Crystal & Symmetry & Case & Method & Remark & Result & measured \\
\hline
orthorhombic potassium barium bismuth oxide KBa$_2$BiO$_5$ & Immm, #71 & - & evGW@r2SCAN & - & theoretical minimum direct band gap 3.770 eV & - \\
tetragonal ZnAg$_2$GeTe$_4$ & I$\bar{4}$, #82 & sheared by +3.6% between the [100] and [001] axes & hybrid DFT (HSE06) & - & theoretical minimum direct band gap 0.824 eV & - \\
tetragonal indium aluminum nitride InAl$_2$N$_3$ & I$\bar{4}$m2, #119 & (001) plane strained biaxially by +1% & revPBE0 & - & theoretical minimum direct band gap 3.651 eV & - \\
trigonal lanthanum sesquisulfide (La$_2$S$_3$) & P$\bar{3}$m1, #164 & - & DSH & - & theoretical minimum direct band gap 3.509 eV & La2S3 (γ, Th3P4-defect structure, I-43d): optical gap = 2.8 eV \\
monoclinic Ga$_2$InBP$_4$ & Pm, #6 & - & HISS & - & theoretical minimum direct band gap 1.578 eV & - \\
tetragonal ordered Sr$_{0.75}$Ca$_{0.25}$Br$_2$ & I4/mmm, #139 & +3% [001] uniaxial strain, lateral dimensions fixed & DFT (PBEsol) & - & theoretical minimum direct band gap 3.959 eV & - \\
rhombohedral zinc metasilicate (ZnSiO$_3$) & R3c, #161 & - & DD-r2SCANH & - & theoretical minimum direct band gap 7.306 eV & - \\
orthorhombic calcium cadmium zinc sulfide CaCdZn$_2$S$_4$ & Amm2, #38 & uniaxially strained by +1.5% along [100] & hybrid DFT (HSE06) & - & theoretical minimum direct band gap 2.787 eV & - \\
tetragonal sodium selenate (Na$_2$SeO$_4$) & I$\bar{4}$2m, #121 & - & GLLB-SC & - & theoretical minimum direct band gap 7.988 eV & - \\
ScGa2AlN4 & P3m1 & -3% biaxial strain in the (0001) plane & DFT (r2SCAN) & - & theoretical minimum direct band gap 3.054 eV & - \\
trigonal Zn$_5$CdS$_4$Se$_2$ & P3m1, #156 & - & DD-RSH-CAM & - & theoretical minimum direct band gap 3.105 eV & - \\
orthorhombic mercuric selenide (HgSe) & Pnma, #62 & (100) plane strained biaxially by -0.75% & DFT (LDA) & doubtful: the gap is so narrow that the bands may be crossed or inverted & theoretical minimum direct band gap 0.059 eV & unstrained HgSe (F-43m): band gap = 0.0 eV (zero-gap material) \\
monoclinic ordered Mg$_{0.5}$Cd$_{0.5}$Se$_{0.75}$Te$_{0.25}$ & Pm, #6 & - & evGW@r2SCAN & - & theoretical minimum direct band gap 2.582 eV & - \\
PGaSO6 & P312 & - & hybrid DFT (HSE06) & - & theoretical minimum direct band gap 2.053 eV & - \\
Ti2N2O & I4/mmm & on the lattice of Hf2N2O & DFT (PBEsol) & - & theoretical minimum direct band gap 1.008 eV & - \\
AgMg2AlSe4 & I-42m & - & hybrid DFT (HSE06) & - & theoretical minimum direct band gap 2.913 eV & - \\
rhombohedral GeSnO$_3$ & R$\bar{3}$, #148 & same cell size and shape as CdSnO$_3$ & r2SCAN0 & - & theoretical minimum direct band gap 2.984 eV & - \\
orthorhombic ordered InP$_{0.2}$As$_{0.4}$Sb$_{0.4}$ & Imm2, #44 & - & r2SCANh & - & theoretical minimum direct band gap 0.456 eV & - \\
KLuO2 & P63/mmc & - & hybrid DFT (HSE06) & - & theoretical minimum direct band gap 5.414 eV & - \\
rhombohedral ordered In$_{0.4}$Ga$_{0.6}$P$_{0.2}$As$_{0.8}$ & R3m, #160 & - & HSEsol & - & theoretical minimum direct band gap 0.851 eV; hole effective mass (harmonic mean over directions) 0.148 mₑ & - \\
orthorhombic La$_2$S$_2$Te & Immm, #71 & - & hybrid DFT (HSE06) & - & theoretical minimum direct band gap 3.036 eV & - \\
orthorhombic AlGa$_3$BSb$_5$ & Imm2, #44 & - & hybrid DFT (HSE06) & - & theoretical minimum direct band gap 0.532 eV & - \\
monoclinic ZnCaBaCs$_2$Se$_4$ & Cm, #8 & (010) plane strained biaxially by +3% & DFT (LDA) & - & theoretical minimum direct band gap 1.356 eV & - \\
Li3SeH & Pm-3m & - & DFT (LDA) & - & theoretical minimum direct band gap 4.087 eV & - \\
tetragonal Bi$_2$Na$_2$O$_2$SSe & P4mm, #99 & - & HSE06+D3(BJ) & - & theoretical minimum direct band gap 2.190 eV; hole effective mass (harmonic mean over directions) 0.697 mₑ & - \\
wakefieldite (yttrium orthovanadate) & - & - & HSEsol & - & theoretical minimum direct band gap 4.376 eV & band gap = 3.8 eV (zircon, single crystal, optical absorption and reflectance) \\
tetragonal rubidium lithium tungsten oxide RbLiWO$_4$ & I$\bar{4}$, #82 & same cell size and shape as CsLiWO$_4$ & hybrid DFT (HSE06) & - & theoretical minimum direct band gap 6.054 eV & - \\
tetragonal copper silver chloride Cu$_3$AgCl$_4$ & I$\bar{4}$2m, #121 & +1.6% equibiaxial strain in (001), other strain components zero & evGW@r2SCAN & - & theoretical minimum direct band gap 2.242 eV & - \\
tetragonal Cs$_2$SiClBr$_5$ & I4mm, #107 & - & TASK & - & theoretical minimum direct band gap 3.513 eV & - \\
K2NaNbO4 & I-4 & - & RS-DDH & - & theoretical minimum direct band gap 7.226 eV & - \\
monoclinic gallium(III) oxide & - & - & hybrid DFT (HSE06) & - & theoretical minimum direct band gap 4.132 eV & smallest direct gap = 4.9 eV (β, ARPES) \\
Cs2AgBiCl6 double perovskite & Fm-3m & - & HSE06@PBE & - & theoretical minimum direct band gap 3.875 eV & - \\